Simulation summary

With r2SCAN meta-GGA, we obtain for rhombohedral Al3ZnPd4 [R3] a density of 8.25 g/cm³, an energy above competing phases of 33 meV/atom, a cohesive energy of 4.39 eV/atom and a states at Fermi level of 0.40 per eV per atom. Calculations on rhombohedral PtSbSe [R3] with r2SCAN meta-GGA yield a magnetic moment of 0.0 μB per atom. Calculations on YTh2Se4 [C2/m] with r2SCAN+rVV10 yield a width of the hyperbolic range of photon energy of 0.30 eV, a chroma C* of 13, a lightness L* of 46, a redness a* of 7, a yellowness b* of -11 and a least plasma energy over polarisations of 1.24 eV. With DFT (PBEsol), we obtain for tetragonal Mg26Ba7P7 [P4/mmm] a density of 2.87 g/cm³ and a states at Fermi level of 0.61 per eV per atom. Calculations on KAg3S2 [P-3m1] with r2SCAN+rVV10 yield a bulk modulus of 19 GPa. Calculations on monoclinic potassium tetraiodozincate [P2_1] with r2SCAN, at 0 K, by one route yield a spontaneous polarisation of 5.3 μC/cm². Calculations on tetragonal Be2Cu2Co [I4/mmm] with r2SCAN+rVV10 yield a density of 7.21 g/cm³, an energy above competing phases of -5 meV/atom, a cohesive energy of 4.37 eV/atom and a states at Fermi level of 0.21 per eV per atom. With r2SCAN+D4, we obtain for orthorhombic BC6N [P222_1] a density-of-states mass of the electrons of 0.89 mₑ, an electrons' least distance to the next band, among the states near their edge of 0.00 eV, an electron mass in the lightest direction of 0.40 mₑ, an electron mass in the heaviest direction of 1.34 mₑ, an electrons' distance to the next band at their edge of 0.05 eV and a density-of-states mass of the holes of 0.62 mₑ. Calculations on NaBa2O [P4/nmm] with the learned potential PET-MAD, at its own relaxed structure and not DFT's yield a volume in a learned potential, at its own relaxed structure of 39.51 Å³ per atom, a formation energy in a learned potential, at its own relaxed structures of -1.246 eV per atom and an energy above rivals in a learned potential, at its own relaxed structures of 187 meV per atom. With r2SCAN+rVV10, we obtain for tetragonal rubidium niobate [P4mm] a volume of 14 Å³ per atom. Experiment gives RbNbO3 (P-1) a volume of 17.27 Å³/atom (diffraction). With linear response in PBEsol, we obtain for trigonal Al2MgSi2 [P-3m1] an electron-phonon coupling λ of 0.39. With DFT (PBEsol), we obtain for orthorhombic MoBiLuO6 [Pca2_1] a magnetic moment of 0.0 μB per atom. Calculations on orthorhombic SnHfTe4 [Cmc2_1] with HSE06 hybrid DFT yield a calculated least direct gap of 0.68 eV. With r2SCAN+rVV10, we obtain for monoclinic Bi2HgP2 [C2/m] a density of 8.33 g/cm³, an energy above competing phases of 128 meV/atom, a cohesive energy of 2.46 eV/atom and a states at Fermi level of 0.13 per eV per atom. With r2SCAN+D4, we obtain for orthorhombic CuLiS [Cmme] a density of 3.40 g/cm³ and an energy above competing phases of 53 meV/atom. Calculations on trigonal rubidium hexafluorohafnate [P-3m1] with HSE06, of the electrons alone, at long wavelengths yield a refractive index of 1.422 and a birefringence of 0.014.